{"compound": "TiWRhCu", "space_group": "P4mm", "method": "DFT-r2SCAN", "atomic volume [Å^3/atom]": 14.3}
{"compound": "fluorite-type PtGa2", "space_group": "Fm-3m", "method": "PW91", "atomic volume [Å^3/atom]": 18.3, "experiment": "volume 17.21 Å³/atom (diffraction)"}
{"compound": "zinc selenide", "space_group": "Fm-3m", "method": "DFT-PBEsol", "atomic volume [Å^3/atom]": 18.3, "experiment": "ZnSe (F-43m): volume 22.55 Å³/atom (diffraction)"}
{"compound": "ordered Ge0.75Si0.25", "space_group": "P-4m2", "system": "under uniaxial strain of +3% in the [001] direction", "method": "DFT-r2SCAN", "atomic volume [Å^3/atom]": 22.4}
{"compound": "Rb3KI4", "space_group": "Pm-3m", "method": "DFT-PBEsol", "atomic volume [Å^3/atom]": 47.4}
{"compound": "Nowotny–Juza lithium zinc arsenide", "system": "biaxial ε∥ = -1%, (001) plane", "method": "TPSS", "atomic volume [Å^3/atom]": 17.1}
{"compound": "RuIrCuAg", "space_group": "P4mm", "method": "DFT-r2SCAN", "atomic volume [Å^3/atom]": 14.2}
{"compound": "AlBP2", "space_group": "P-4m2", "method": "DFT (LDA)", "atomic volume [Å^3/atom]": 15.4}
{"compound": "rock-salt NbC", "space_group": "Fm-3m", "method": "DFT-PBEsol", "atomic volume [Å^3/atom]": 11.0, "experiment": "volume 11.16 Å³/atom (diffraction)"}
{"compound": "Al4PAsSb2", "space_group": "I-42m", "method": "PET-OMat-S+D3(BJ) (machine-learned potential)", "atomic volume [Å^3/atom]": 25.1}
{"compound": "MgInAlO4", "space_group": "R3m", "method": "RPBE", "atomic volume [Å^3/atom]": 11.9}
{"compound": "AlB2-type hafnium diboride", "space_group": "P6/mmm", "method": "DFT-r2SCAN", "atomic volume [Å^3/atom]": 9.9, "experiment": "volume 9.90 Å³/atom (diffraction)"}
{"compound": "shandite Rh3Sn2S2", "space_group": "R-3m", "method": "DFT-PBE", "atomic volume [Å^3/atom]": 18.2}
{"compound": "AlBN2", "space_group": "P3m1", "system": "biaxial ε∥ = -1.2%, (10-10) plane", "method": "PET-OMat-S (machine-learned potential)", "atomic volume [Å^3/atom]": 8.2}
{"compound": "platinum(II) sulfide", "space_group": "P42/mmc", "system": "biaxial ε∥ = -3%, (001) plane", "method": "AM05", "atomic volume [Å^3/atom]": 17.7, "experiment": "unstrained PtS (P42/mmc): volume 18.36 Å³/atom (diffraction)"}
{"compound": "rhombohedral lanthanum oxyfluoride", "method": "PET-MAD-S 1.6 (machine-learned potential)", "atomic volume [Å^3/atom]": 15.9, "experiment": "volume 15.96 Å³/atom (diffraction)"}